DFT results

Crystal	Symmetry	System	lab value	Theory	Calculated energy gap [eV]
Lu2In2S	R-3m	-	-	HSE06	0.00
monoclinic Al7AsInN5P2	Pm, #6	ε = +2% along [010], all other strain components zero	-	AM05	0.00
rhombohedral CuLaSeTe	R-3m, #166	-	-	sX-LDA	1.37
rhombohedral AlInS3	R3c, #161	-3% uniaxial deformation along [0001]	-	DSH	2.91
monoclinic GaIn2N4Sc	C2/m, #12	(010) biaxial strain, ε = -1.5%	-	DD-RSH-CAM	2.12
tetragonal Hg2Mg2Se3Te	P-4m2, #115	(100) biaxial strain, ε = +0.8%	-	r²SCANh	1.01
monoclinic AsBr5K2	C2, #5	at the lattice parameters of K2SbBr5	-	HSE06	3.02
cubic CuGaIrPd	F-43m, #216	biaxially strained by +2% in the (001) plane, cell otherwise fixed	-	HSE06	0.00
monoclinic O6Sr2TiZr	C2/m, #12	-	-	r2SCAN	3.07
monoclinic silica (SiO2)	P21/c, #14	(100) biaxial strain, ε = -0.75%	unstrained SiO2 (phase not stated): band gap 9.0 eV (indirect)	HSE06	7.57
rhombohedral perovskite potassium niobate	-	(11-20) biaxial strain, ε = +1%	-	HSE12s	3.90
wurtzite BeO	P63mc	-2% biaxial strain in the (10-10) plane	unstrained BeO (wurtzite, P63mc): band gap 10.6 eV	r²SCAN+D3(BJ)	8.92
NbMoSi4C6	P3m1	-	-	TM	0.00
cubic IrNbSi	F-43m, #216	-	-	HSE06	1.16
monoclinic AgF5Fr	C2/m, #12	(010) biaxial strain, ε = +2%	-	r²SCAN+SOC	0.00
orthorhombic CaCuLaNi	Amm2, #38	-4.5% uniaxial deformation along [001]	-	HSEsol	0.00
hexagonal AlW2	P63/mmc, #194	-	-	PBEsol	0.00
orthorhombic C3NbTa2	Amm2, #38	-	-	HSE06	0.00
ScAgS2	P3m1	-	-	r2SCAN	1.83
orthorhombic Al4S4SeTe	Imm2, #44	-	-	r²SCAN+D3(BJ)	3.06
monoclinic Al3AsIn3P5	Cm, #8	-	-	r2SCAN	1.87
ScClI2	Cm	-	-	HSE06+D3(BJ)	3.39
orthorhombic HfTaW4	Cmmm, #65	at the lattice parameters of TiTaW4	-	LAK	0.00
monoclinic As2BIn4PSb2	Cm, #8	-	-	mBEEF	0.00
tetragonal Sn2ZnZr	P4/mmm, #123	-	-	HSE06	0.00
monoclinic sodium azide	-	-	-	HSE06	5.40
wurtzite magnesium telluride	-	-	band gap 3.49 eV (β, wurtzite, direct)	revPBE0	4.06
Zn3CdIn2P2N8	P1	-	-	HISS	3.32
rhombohedral F6NiRh	R-3, #148	(0001) biaxial strain, ε = -1.2%	-	r2SCAN	0.23
tetragonal SSe3Ta4Zr4	I4mm, #107	at the lattice parameters of Ti4Ta4Se3S	-	HSE06+D3(BJ)	0.00
rhombohedral CuSr2Zn	R3m, #160	+2.4% uniaxial deformation along [11-20]	-	r2SCAN	0.00
rhombohedral I6Rb3Y	R-3, #148	-	-	AM05	3.53